DFT results

compound & space group & system & method & remark & result & lab value \\
\hline
orthorhombic CuSrO$_2$ & - & -1% equibiaxial strain in (010) & PBEsol & without LO-TO splitting & highest optical phonon frequency at Γ 579 1/cm & unstrained CuSrO2 (Cmcm): highest zone-centre phonon = 580 cm⁻¹ (single crystal, polarized far-infrared reflectivity fit) \\
rhombohedral lead zirconate & R-3 & - & r²SCAN & - & theoretical E$_{gap}$ 3.33 eV & - \\
orthorhombic RhHfSi$_2$ & Pmn2$_1$ & same cell size and shape as HfNiSi$_2$ & HSE12s & - & DOS within ~0.2 eV of E$_F$ 0.264 states/eV per atom & - \\
monoclinic Zn$_2$CdSSe$_2$ & Cm & - & PBEsol & - & volume per atom 23.0 Å³/atom & - \\
double perovskite Ba2ScNbO6 & Fm-3m & - & HSE06 & - & crystal density 6.096 g/cm3; mean NN distance 2.185 Å; unit-cell edge length a 8.213 Å; avg. NN distance at the Ba site (3 neighbors) 2.904 Å & a = 8.234 Å (X-ray powder diffraction) \\
RuCuAl6 & Fm-3m & - & r²SCAN-L & doubtful & DOS within ~0.2 eV of E$_F$ 0.413 states/eV per atom & - \\
trigonal MnCa$_2$I$_6$ & P-31m & - & LDA & - & min. optical phonon freq. at Γ (imag. as negative) 28.78 1/cm & - \\
trigonal Hf$_2$O & P-3m1 & - & r²SCAN & - & volume per atom 15.3 Å³/atom & - \\
tetragonal HgBaAsH & P4/nmm & - & PET-MAD-S 1.6 (machine-learned potential) & - & min. optical phonon freq. at Γ (imag. as negative) 39.78 1/cm & - \\
orthorhombic Hg$_3$Pb$_3$SeTe$_5$ & Pmm2 & - & PBEsol & without LO-TO splitting & highest optical phonon frequency at Γ 143 1/cm & - \\
tetragonal ZnTaGe$_2$ & P4/mmm & - & PBEsol & - & volume per atom 16.1 Å³/atom & - \\
wolframite-type MgWO4 & P2/c & +1% biaxial strain in the (001) plane & HSE06 & without LO-TO splitting & highest optical phonon frequency at Γ 933 1/cm & unstrained MgWO4 (wolframite, P2/c): highest zone-centre phonon = 916.8 cm⁻¹ (highest Raman-active mode (Ag); infrared modes not listed, Raman spectroscopy) \\
orthorhombic PdTi$_5$ & Cmmm & ε_[100] = +1%, uniaxial & MACE-MPA-0 (machine-learned potential) & - & min. optical phonon freq. at Γ (imag. as negative) 55.64 1/cm & - \\
orthorhombic Zn$_2$SbTe & Amm2 & - & HSE06 & - & DOS within ~0.2 eV of E$_F$ 0.268 states/eV per atom; avg. Fermi velocity v$_F$ 9.675 10⁵ m/s & - \\
ZB indium phosphide & - & ε_[110] = +2.4%, uniaxial & r²SCAN+D3(BJ)-ATM & - & theoretical smallest direct gap 0.947 eV & unstrained InP (cubic (-43m), F-43m): band gap = 1.35 eV \\
tetragonal Co$_3$Ti$_2$ & I4/mmm & same cell size and shape as Fe$_2$Co$_3$ & MS1 & - & DOS within ~0.2 eV of E$_F$ 0.433 states/eV per atom; spin polarisation in the vicinity of the Fermi level 15.00 %; largest on-site spin moment 1.142 Bohr magnetons & - \\